DFT results

Q: What does LDA give for BaAu3Si (space group R3m)?
A: The density of states within about 0.2 eV of the Fermi level is 0.315 states/eV per atom.

Q: What does HISS give for hexagonal iron germanide (-1.5% equibiaxial strain in (101̄0))?
A: The calculated band gap is 0.00 eV.
Measurements on unstrained FeGe (hexagonal kagome (CoSn type), P6/mmm) find a band gap of 0 eV (metallic, no gap).

Task: estimate the HSE06 result for ScGa₅N₆ (space group No. 115).
Answer: calculated smallest direct gap 3.155 eV

Q: What does HSE06 give for half-Heusler ZrIrSb (remark: without LO-TO splitting)?
A: The highest zone-center phonon frequency is 208 cm-1.

Task: estimate the HSE06 result for TiVGe (space group No. 59).
Answer: density of states within about 0.2 eV of the Fermi level 0.405 states/eV per atom

Task: estimate the r²SCAN result for L12 Pt₃Cu.
Answer: lattice constant a 3.863 Å, density 18.68 g/cm³, mean distance to the nearest neighbour 2.732 Å and mean distance from Pt to its 12 nearest neighbours 2.732 Å

Q: What does HSE06 give for CoNiCuAl₂ (space group No. 156) (+3% shear, axes [0001] and [11̄00])?
A: The calculated band gap is 0.00 eV.

Q: What does r²SCAN give for α-tantalum (+6.75% shear, axes [110] and [001])?
A: The mean distance to the nearest neighbour is 2.771 Å, the shortest distance from Ta to its first shell of neighbours is 2.771 Å and the longest distance from Ta to its first shell of neighbours is 2.953 Å.